DFT results

Compound  Space group  Case  expt.  Functional  Volume [A^3/atom]
UCuC2  P4/nmm  -  -  MACE-MPA-0 (machine-learned potential)  11.6
copper aluminate spinel  -  +0.5% uniaxial strain along [001]  unstrained CuAl2O4 (Fd-3m): volume = 9.40 Å³/atom (diffraction)  DFT-PBEsol  9.4
MgSc2Fe  P4/mmm  -  -  DFT-PBEsol  18.8
LiMgPdSn-type MnFeCoGa  -  +1.5% biaxial strain in the (001) plane  -  DFT-r2SCAN  12.0